## rhombohedral silver bismuth selenide (space group R-3m, rhombohedral), -1.5% strain applied along the [0001] axis
DFT-PBE results
unit-cell edge length a: 4.219 Å
c lattice constant: 19.57 Å
D_calc: 7.843 g/cm3
average distance from each atom to its closest neighbor: 2.906 Å
shortest center-to-vertex distance in the Ag coordination polyhedron: 2.881 Å
maximum first-shell bond length around silver: 2.881 Å
experiment: unstrained AgBiSe2 (R-3m): a = 4.165, c = 19.793 Å (diffraction); unstrained AgBiSe2 (room-temperature phase, hexagonal, P-3m1): density = 7.94 g/cm³ (298 K, X-ray)

## ordered TiSi0.75Ge0.25 (space group P2/m, monoclinic), biaxial ε_∥ = -1%, (001) plane
DFT-PBE results
volume per atom: 15 A^3/atom